Calculated properties

DFT (r2SCAN) predicts that a 2D slab of platinum diselenide (uniaxial ΔL/L_0 = -0.5% along the in-plane direction orthogonal to a shortest lattice vector) has a hole effective mass (harmonic mean over directions) of 3.169 m₀, an energy difference ΔE with respect to the unstrained lattice of 0.249 meV/atom and a uniaxial membrane stress (negative in compression) of -0.379 N/m. GFN1-xTB (tight binding) gives W4Se7Te (Cm) (+2.4% biaxial strain in the (100) plane) a hole effective mass (harmonic mean over directions) of 0.665 m₀, an energy difference ΔE with respect to the unstrained lattice of 12.23 meV/atom and a ⟨σ_∥⟩ (tension positive) of 4.181 GPa. DFT (r2SCAN) predicts that BaAl2ZrO6 (R32) has a hole effective mass (harmonic mean over directions) of 1.052 m₀. DFT-PBEsol predicts that Mg2HgSeTe2 (I-4m2) has a hole effective mass (harmonic mean over directions) of 0.229 m₀, a Voigt–Reuss–Hill shear modulus of 13.27 GPa, a polycrystalline Young's modulus (Hill) of 35.94 GPa, a single-crystal elastic constant C11 of 65.31 GPa and a single-crystal elastic constant C12 of 27.51 GPa. DFT (r2SCAN) gives a 2D slab of V2SSe3 (keeping the W2SSe3 lattice) (remark: doubtful) a hole effective mass (harmonic mean over directions) of 0.815 m₀. DFT-PBEsol gives W2MoO9 (Cmmm) (+1% uniaxial deformation along [010]) (remark: doubtful: the gap is so narrow that the bands may be inverted) a hole effective mass (harmonic mean over directions) of 1.856 m₀. DFT-PBEsol predicts that InAlSb2 (Cm) (biaxially strained by -0.75% in the (010) plane) has a hole effective mass (harmonic mean over directions) of 0.119 m₀, an energy difference ΔE with respect to the unstrained lattice of 1.058 meV/atom and a ⟨σ_∥⟩ (tension positive) of -0.708 GPa. DFT (LDA) gives lanthanum zirconate (Fd-3m) (remark: doubtful) a hole effective mass (harmonic mean over directions) of 0.801 m₀. DFT-PBEsol predicts that La4HfZr2O12 (R-3) (+2% uniaxial deformation along [11-20]) has a hole effective mass (harmonic mean over directions) of 1.078 m₀, an energy difference ΔE with respect to the unstrained lattice of 3.665 meV/atom and a uniaxial normal stress (compression negative) of 4.528 GPa. DFT-PBEsol predicts that InScGaAlO6 (R3) (+1.5% uniaxial strain along [0001]) (remark: doubtful) has a hole effective mass (harmonic mean over directions) of 2.801 m₀. DFT-PBE predicts that lithium niobite (P63/mmc) (-1.2% uniaxial deformation along [0001]) has a hole effective mass (harmonic mean over directions) of 0.659 m₀, an energy difference ΔE with respect to the unstrained lattice of 1.221 meV/atom and a uniaxial normal stress (compression negative) of -2.920 GPa. DFT (r2SCAN) gives Li2CdSnS4 (I-42m) a hole effective mass (harmonic mean over directions) of 0.631 m₀. DFT-PBEsol gives Cs2SnGeBr6 (P4/m) (biaxially strained by +1.6% in the (100) plane) (remark: doubtful: the gap is so narrow that the bands may be inverted) a hole effective mass (harmonic mean over directions) of 0.043 m₀. DFT-PBE gives wurtzite GaP (P63mc) a hole effective mass (harmonic mean over directions) of 0.242 m₀, a Voigt–Reuss–Hill shear modulus of 50.54 GPa, a polycrystalline Young's modulus (Hill) of 124.1 GPa, a single-crystal elastic constant C11 of 149.3 GPa and a single-crystal elastic constant C12 of 45.87 GPa. When GaP (F-43m) is measured, the hole mass is 0.5 m_e (298 K), the shear modulus is 56.5 GPa and the Young's modulus is 140 GPa. DFT (r2SCAN) gives In2AlPAs2 (Imm2) (+3% shear deformation between [010] and [001]) a hole effective mass (harmonic mean over directions) of 0.175 m₀, an energy difference ΔE with respect to the unstrained lattice of 3.364 meV/atom and a τ of 1.408 GPa. revPBE+D3(BJ) gives InAlS3 (Cm) a hole effective mass (harmonic mean over directions) of 1.365 m₀. PBEsol+U gives Li2ZrWO6 (R3) a hole effective mass (harmonic mean over directions) of 2.207 m₀. DFT (LDA) predicts that CsYHgSe3 (Cmcm) (+2% biaxial (001) strain at constant perpendicular cell length) has a hole effective mass (harmonic mean over directions) of 0.377 m₀, an energy difference ΔE with respect to the unstrained lattice of 5.038 meV/atom and a ⟨σ_∥⟩ (tension positive) of 1.312 GPa. PW91+U predicts that ZnCdSn2O6 (R3) has a hole effective mass (harmonic mean over directions) of 2.670 m₀. PBE+D3 gives Zn2STe (R3m) (biaxially strained by +0.8% in the (0001) plane) a hole effective mass (harmonic mean over directions) of 0.189 m₀, an energy difference ΔE with respect to the unstrained lattice of 1.110 meV/atom and a ⟨σ_∥⟩ (tension positive) of 0.913 GPa. DFT-PBE predicts that Sc4InAl3N8 (C2/m) (-0.5% uniaxial deformation along [100]) has a hole effective mass (harmonic mean over directions) of 0.466 m₀, an energy difference ΔE with respect to the unstrained lattice of 0.210 meV/atom and a uniaxial normal stress (compression negative) of -1.291 GPa. DFT-PBEsol predicts that Tl3AsS3 (R3m) (+4.5% shear deformation between [0001] and [11-20]) has a hole effective mass (harmonic mean over directions) of 0.367 m₀, an energy difference ΔE with respect to the unstrained lattice of 1.149 meV/atom and a τ of 0.319 GPa. DFT-PBEsol predicts that wurtzite ZnS (P63mc) has a hole effective mass (harmonic mean over directions) of 0.439 m₀. When ZnS (P63mc) is measured, the hole mass is 1.4 m_e (along c, top). DFT-PBE predicts that Cd4SSe2Te (Cm) (-3% uniaxial deformation along [010]) (remark: doubtful: the gap is so narrow that the bands may be inverted) has a hole effective mass (harmonic mean over directions) of 0.129 m₀.